We ran HSEsol on the bismuth selenide Bi2Se3 (Pnma, No. 62) (-4.5% biaxial strain in (010), no Poisson relaxation) and found that its theoretical lowest direct band-gap energy E_dir is 1.071 eV. Experimentally, unstrained Bi2Se3 (tetradymite type, R-3m) has a band gap of 0.28 eV. We ran PBEsol on CdZnSeTe (R3m, No. 160) and found that its lowest zone-center optical phonon frequency (negative if imaginary) is 35.47 cm⁻¹. We ran PBEsol on the magnesium cadmium zinc selenide MgCd3Zn3Se7 (R3m, No. 160) (ε_biax = +4.5% in the (0001) plane) and found that its m_e* is 0.09 m_0. When ScGaN2 (R-3m) (on the lattice of ScInN2) is calculated with LDA, the theoretical lowest direct band-gap energy E_dir is 1.999 eV. We ran GW (G0W0 from PBE) on Mg2SSe (P-4m2, No. 115) (-0.8% axial strain in the [001] direction) and found that its theoretical lowest direct band-gap energy E_dir is 4.292 eV. We ran PBEsol on the iron tin silicide Fe2SnSi (P-6m2, No. 187) and found that its lattice parameter a is 5.102 angstrom, its unit-cell edge length c is 7.798 angstrom, its crystallographic density D_x is 7.324 g/cm^3, its mean nearest-neighbour distance is 2.413 angstrom, its smallest first-neighbour distance of iron is 2.347 angstrom and its longest Fe bond length in the first coordination shell is 2.613 angstrom. We ran PBE+D3(BJ) on W2MoReS8 (P-6m2) and found that its lattice parameter a is 3.150 angstrom, its unit-cell edge length c is 24.09 angstrom, its crystallographic density D_x is 7.269 g/cm^3, its mean nearest-neighbour distance is 2.403 angstrom, its smallest first-neighbour distance of tungsten is 2.407 angstrom and its longest W bond length in the first coordination shell is 2.408 angstrom. We ran CHGNet 0.3.0 (machine-learned potential) on LaCuSTe (P21/c) (-0.75% biaxial strain in the (010) plane) and found that its cell volume per atom is 23.8 Å^3/atom. When unstrained LaCuSTe (P21/c) is measured, the volume is 23.46 Å³/atom (153 K, diffraction). We ran PBE on CuPt-ordered InGaAs2 (ε_biax = +1.5% in the (0001) plane) and found that its cell volume per atom is 27.6 Å^3/atom. We ran PW91 on a 2D form of lutetium niobium selenide LuNbSe4 and found that its theoretical band gap E_g is 0.00 eV. When intermetallic Fe2CoPt2 (I4mm, No. 107) is calculated with PET-OMat-S (machine-learned potential), the lowest zone-center optical phonon frequency (negative if imaginary) is 66.85 cm⁻¹. We ran PBEsol on GaAl2AsSb2 (Imm2, No. 44) (P = 1.5 GPa) and found that its lowest zone-center optical phonon frequency (negative if imaginary) is 57.81 cm⁻¹. When InTe-II is calculated with r2SCAN+D3(BJ) (remark: without LO-TO splitting), the highest Γ-point phonon frequency is 89 cm⁻¹. We ran GFN1-xTB (tight binding) on Si2CN4 (Aea2, No. 41) (ε_biax = -2.4% in the (001) plane) and found that its cell volume per atom is 13.9 Å^3/atom. We ran rigid-ion Morse (force field) on the barium strontium titanium oxide Ba2SrTi3O9 (Pmm2, No. 25) (remark: doubtful) and found that its VRH shear modulus G is 89.55 GPa, its isotropic Young's modulus in the Voigt–Reuss–Hill (VRH) scheme is 227.4 GPa, its elastic stiffness constant C11 is 234.7 GPa, its elastic stiffness constant C12 is 131.1 GPa, its elastic stiffness constant C13 is 128.7 GPa and its elastic stiffness constant C33 is 233.4 GPa. We ran HSE06@PBE on the gallium aluminum nitride Ga3AlN4 (Cm, No. 8) (+2% biaxial strain in (001), no Poisson relaxation) and found that its theoretical lowest direct band-gap energy E_dir is 3.088 eV. In the lab, Ga3AlN4 (alloy, P63mc) shows a band gap of 3.95 eV (film, 106 nm, 300 K, spectroscopic ellipsometry).